SevenNet-0 (machine-learned potential) gives GaIn$_{3}$Sc$_{2}$N$_{6}$ [P4mm, #99] a volume per atom of 12.1 Å³ per atom. DFT (PBEsol) predicts that GaNO4 [I-4] (on the lattice of AlNO4) has a B$_{0}$ of 57 GPa. DFT-LDA predicts that GaPSe$_{3}$ [R-3, #148] has an elastic stiffness coefficient c$_{33}$ of 32.90 GPa, an elastic stiffness coefficient c$_{44}$ of 10.32 GPa and a Voigt-Reuss-Hill Poisson ratio ν$_{VRH}$ of 0.318. PBE+D3(BJ) predicts that Ga$_{3}$InSe$_{3}$S [P3m1, #156] (at a pressure of 4 GPa) (remark: without LO-TO splitting) has an ω$_{max}$(Γ) of 334 cm^-1. DFT (PBEsol) predicts that rocksalt SrS has a heat of formation of -2.21 eV/atom. In experiments on SrS (Fm-3m), the formation enthalpy is -108 kcal/mol (298 K). MACE-MPA-0 (machine-learned potential) predicts that orthorhombic ZnGeN$_{2}$ [Pna2$_{1}$, #33] (+1.5% biaxial strain parallel to (001)) has a volume per atom of 12.1 Å³ per atom. Measurements on unstrained ZnGeN2 (Pna21) find a volume of 11.40 Å³/atom (diffraction). SevenNet-l3i5 (machine-learned potential) predicts that Pb3SnTi2O9 [Pmm2] has a lowest zone-center optical phonon frequency (negative if imaginary) of 42.02 cm^-1. PET-OMat-S (machine-learned potential) predicts that TiCoK$_{2}$O$_{4}$ [Pmm2, #25] (at a pressure of 12 GPa) has a volume per atom of 11.6 Å³ per atom. HSE06@PBE predicts that InNaO$_{2}$ [R-3m, #166] has a calculated minimum direct band gap of 2.271 eV. Measurements on InNaO2 (rhombohedral delafossite, R-3m) find a band gap of 3.9 eV (powder, diffuse reflectance spectroscopy). DFT (PBE) predicts that Sn$_{2}$RbNaI$_{6}$ [P4/mmm, #123] has a ρ$_{calc}$ of 3.752 g/cm³, an avg. NN distance r$_{NN}$ of 3.376 Å, a lattice constant a of 6.257 Å, a lattice constant c of 12.52 Å and an average nearest-neighbor distance at the 12-coordinate Na site of 4.370 Å. PET-OMat-S (machine-learned potential) predicts that ordered Mg$_{0.5}$Zn$_{0.5}$O [Pmmn, #59] (-2% biaxial strain parallel to (010)) has an energy relative to the unstrained structure of 6.325 meV/atom and a mean biaxial stress (tension positive) of -5.386 GPa. DFT-LDA gives Zr$_{2}$PbBaO$_{6}$ [Pmm2, #25] (+3% uniaxial deformation along [001], cell otherwise fixed) a calculated minimum direct band gap of 3.634 eV. PET-OMat-S (machine-learned potential) gives PdMnSbBi [P3m1] a heat of formation of -0.12 eV/atom. PBE+D3(BJ) predicts that CaB$_{2}$I$_{8}$ [P-3m1, #164] has a heat of formation of -0.58 eV/atom. DFT (PBEsol) gives ordered Sr$_{0.5}$Ca$_{0.5}$Mg$_{2}$ [P6$_{3}$mc, #186] (-3% biaxial strain parallel to (0001)) a (0001) out-of-plane strain of 2.386 %. DFT (PBE) predicts that MoRu$_{11}$ [Pmm2, #25] (ε_[100] = +1%, uniaxial) has an electronic density of states near the Fermi level (within about 0.4 eV) of 0.868 states/eV per atom, an energy relative to the unstrained structure of 1.801 meV/atom and a σ$_{uniaxial}$ (tensile > 0) of 4.362 GPa. WC predicts that B3 AlAs has a volume per atom of 23.2 Å³ per atom. Experimentally, AlAs (F-43m) has a volume of 22.67 Å³/atom (diffraction). PET-OMAD-S (machine-learned potential) predicts that zincblende CdTe (+0.75% biaxial strain parallel to (001)) has an energy relative to the unstrained structure of 0.434 meV/atom and a mean biaxial stress (tension positive) of 0.280 GPa. TPSS gives rocksalt ScN (ε_[001] = +1%, uniaxial) an electronic density of states near the Fermi level (within about 0.2 eV) of 0.018 states/eV per atom. DFT-LDA predicts that K2TeCl6 [Fm-3m] has a calculated band gap E$_{g}$ of 2.12 eV. DFT (PBEsol) gives Hf2SnSiO8 [P-1] (-1% biaxial strain in the (010) plane) an energy relative to the unstrained structure of 2.927 meV/atom and a mean biaxial stress (tension positive) of -3.956 GPa. DFT (PBE) gives FePd [P63/mmc] (+1% biaxial strain in the (0001) plane) a magnetization M of 1.62 Bohr magnetons per atom. Measurements on unstrained FePd (disordered fcc, Fm-3m) find a saturation moment per atom of 1.5 μB (298 K, atomically disordered). DFT (PBEsol) predicts that SnSe$_{2}$O$_{6}$ [Pa-3, #205] (ε_[001] = -1.5%, uniaxial) has a volume per atom of 15.5 Å³ per atom. WC gives AuCuCl2 [P3m1] a volume per atom of 20.5 Å³ per atom. rVV10 predicts that ordered W$_{0.25}$Mo$_{0.75}$O$_{3}$ [Pm, #6] (ε_[100] = -1%, uniaxial) has an energy relative to the unstrained structure of 0.659 meV/atom and a σ$_{uniaxial}$ (tensile > 0) of -1.680 GPa. DFT (PBEsol) predicts that NbHfPb$_{2}$O$_{6}$ [P4/mmm, #123] (+1.2% biaxial strain parallel to (110)) has a (110) out-of-plane strain of -1.205 %. DFT (PBEsol) gives HfO$_{2}$ [C2/m, #12] a m$_{e}$* of 2.76 mₑ. DFT (PBE) predicts that NbHf$_{3}$O$_{8}$ [P-4m2, #115] (-1% biaxial strain parallel to (001)) has a (001) out-of-plane strain of 0.528 %. rSCAN predicts that CrHfSb$_{2}$ [P-3m1, #164] (+2% biaxial strain parallel to (0001)) has a magnetization M of 0.00 Bohr magnetons per atom. PBE+rVV10L gives ScMgKN$_{2}$ [P-4m2, #115] (ε_[001] = +0.8%, uniaxial) an energy relative to the unstrained structure of 0.200 meV/atom and a σ$_{uniaxial}$ (tensile > 0) of 0.524 GPa. r2SCAN meta-GGA predicts that Al$_{3}$Fe$_{2}$AgO$_{8}$ [R3m, #160] has a magnetization M of 0.00 Bohr magnetons per atom. DFT (PBEsol) predicts that LaAuSn [P63mc] has a density of states at the Fermi level of 0.122 states/eV per atom.